## monoclinic LaCuTeS in P21/c, Gd_{La} defect, in the growth that favours it most
r²SCAN with HSE06 band edges results
formation energy with Fermi level in mid gap: 0.09 eV

## ML WSe2–ScO0.91N0.39 interface
r²SCAN with hybrid band edges results
remark: a learned potential made the glass; this method failed its lab check
hole barrier: 0.368 eV

## orthorhombic Y2AuSe in Cmcm
r2SCAN results
field gradient Vzz (Au): -25.6 ×10²¹ V/m²
field gradient's asymmetry (Au): 0.62
quadrupole coupling size (Au): 339 MHz
highest NQR line (Au): 180 MHz

## ilmenite-type NiMnO3 in R-3
r2SCAN results
Curie temperature: 349 K
mean field temperature: 432 K
Curie Weiss temperature: -287 K
magnon bandwidth: 132 meV
spin wave stiffness: 850 meV Å²
exchange stiffness: 7.2 pJ/m
observed: Curie temperature = 437 K

## orthorhombic Mo2IrPt in Pmm2, 193Ir Mössbauer spectrum
r2SCAN results
quadrupole splitting (Ir): 0.42 mm/s
field gradient Vzz (Ir): 2.44 ×10²¹ V/m²
field gradient's asymmetry (Ir): 0.81

## InP (indium(III) phosphide), Cr_{i} defect
DD-RSH-CAM results
remark: further charges may be stable
transition level above valence band (+2/+1): 0.35 eV
transition level below conduction band (+2/+1): 1.11 eV

## CdSO4·H2O in P21/c, at 300 K
r2SCAN results
four phonon percent of heat carrying phonons scattering: 10
tunnelling percent of conductivity: 19

## tetragonal CsRbEu2Bi2 in P4mm
r²SCAN with spin–orbit coupling results
orbital moments (spins along a, Eu): -0.049 μB